Simulation summary

Task: estimate the HSE06 hybrid DFT result for NiRhSc<sub>2</sub> in P4/mmm, tetragonal (lattice fixed to that of Sc<sub>2</sub>RhPd) (remark: without LO-TO splitting).
Answer: top zone-centre optical mode 292 cm⁻¹

Q: What does DFT (PBEsol) give for SiGeO<sub>4</sub> in P1, triclinic ((100) biaxial strain, ε = +1%) (remark: without LO-TO splitting)?
A: The top zone-centre optical mode is 1086 cm⁻¹.

Q: What does PET-OMAD-S (machine-learned potential) give for Si2S3O in C2 (remark: without LO-TO splitting)?
A: The top zone-centre optical mode is 942 cm⁻¹.

Task: estimate the r2SCAN meta-GGA result for Al<sub>5</sub>P<sub>2</sub>AsSb<sub>2</sub> in R3m, rhombohedral (remark: without LO-TO splitting).
Answer: top zone-centre optical mode 442 cm⁻¹

Q: What does DFT-LDA give for CdPSeTe<sub>2</sub> in C2/m, monoclinic (remark: without LO-TO splitting)?
A: The top zone-centre optical mode is 429 cm⁻¹.

Q: What does r2SCAN+D3(BJ) give for SiSSe in Ima2 (at 8 GPa) (remark: without LO-TO splitting)?
A: The top zone-centre optical mode is 615 cm⁻¹.

Task: estimate the PET-OMAD-S+D3(BJ) (machine-learned potential) result for Zn<sub>4</sub>CaS<sub>4</sub>Se in R3m, rhombohedral (remark: without LO-TO splitting).
Answer: top zone-centre optical mode 392 cm⁻¹

Q: What does HSE06 hybrid DFT give for GaRuSr<sub>2</sub> in R3m, rhombohedral (under an applied pressure of 3 GPa) (remark: without LO-TO splitting)?
A: The top zone-centre optical mode is 264 cm⁻¹.

Task: estimate the r2SCAN+D3(BJ) result for AlLa<sub>2</sub>SbTe<sub>6</sub> in Cm, monoclinic (remark: without LO-TO splitting).
Answer: top zone-centre optical mode 286 cm⁻¹

Q: What does PET-OMAD-S+D3(BJ) (machine-learned potential) give for HfBa<sub>2</sub>Se<sub>4</sub> in I4/mmm, tetragonal ((001) biaxial strain, ε<sub>∥</sub> = +1.5%, ε<sub>⊥</sub> = 0) (remark: without LO-TO splitting)?
A: The top zone-centre optical mode is 235 cm⁻¹.

Q: What does PET-OMat-S (machine-learned potential) give for TiLi<sub>2</sub>K<sub>2</sub>Se<sub>4</sub> in C2/m, monoclinic (remark: without LO-TO splitting)?
A: The top zone-centre optical mode is 423 cm⁻¹.

Task: estimate the r2SCAN meta-GGA result for Ti2Co2Al in Immm (remark: without LO-TO splitting).
Answer: top zone-centre optical mode 399 cm⁻¹

Task: estimate the DFT (PBEsol) result for KTaO3 in Pm-3m (+1% uniaxial strain along [110]) (remark: without LO-TO splitting).
Answer: top zone-centre optical mode 533 cm⁻¹
Experimentally, unstrained KTaO3 (Pm-3m) has a highest zone-centre phonon of 543 cm⁻¹ (powder, 300 K, infrared reflectivity).

Task: estimate the r2SCAN meta-GGA result for Ga<sub>2</sub>InN<sub>2</sub>As in P3m1, trigonal (under an applied pressure of 15 GPa) (remark: without LO-TO splitting).
Answer: top zone-centre optical mode 714 cm⁻¹

Task: estimate the PET-OMat-S (machine-learned potential) result for HgCd<sub>2</sub>Mg<sub>2</sub>Te<sub>5</sub> in R3m, rhombohedral ((0001) biaxial strain, ε = -3.6%) (remark: without LO-TO splitting).
Answer: top zone-centre optical mode 275 cm⁻¹

Q: What does r2SCAN meta-GGA give for VZrTa2Ge2 in I4mm (remark: without LO-TO splitting)?
A: The top zone-centre optical mode is 276 cm⁻¹.

Q: What does DFT (PBEsol) give for AuLiP<sub>2</sub> in C2/m, monoclinic (remark: without LO-TO splitting)?
A: The top zone-centre optical mode is 486 cm⁻¹.

Q: What does GAM give for Hf<sub>3</sub>MgN<sub>4</sub> in Pm-3m, cubic (under +3.6% shear between [001] and [110]) (remark: without LO-TO splitting)?
A: The top zone-centre optical mode is 507 cm⁻¹.

Q: What does r2SCAN meta-GGA give for Zn<sub>2</sub>BeTe<sub>3</sub> in P3m1, trigonal (under an applied pressure of 0.5 GPa) (remark: without LO-TO splitting)?
A: The top zone-centre optical mode is 466 cm⁻¹.

Q: What does PET-OMat-S (machine-learned potential) give for InCd<sub>2</sub>PN<sub>4</sub> in Pmn2<sub>1</sub>, orthorhombic (remark: without LO-TO splitting)?
A: The top zone-centre optical mode is 861 cm⁻¹.

Q: What does PET-OMat-S (machine-learned potential) give for AlNi<sub>4</sub>Ge<sub>3</sub> in Im-3m, cubic (remark: without LO-TO splitting)?
A: The top zone-centre optical mode is 276 cm⁻¹.

Q: What does HSE06 hybrid DFT give for AlGa<sub>2</sub>AsSb<sub>2</sub> in I-4m2, tetragonal (remark: without LO-TO splitting)?
A: The top zone-centre optical mode is 268 cm⁻¹.

Q: What does DFT-LDA give for HgSr in Pm-3m, cubic (remark: without LO-TO splitting)?
A: The top zone-centre optical mode is 97 cm⁻¹.

Q: What does HSE06 hybrid DFT give for SrCd3O4 in Pm-3m (on the lattice of Cd3HgO4) (remark: without LO-TO splitting)?
A: The top zone-centre optical mode is 479 cm⁻¹.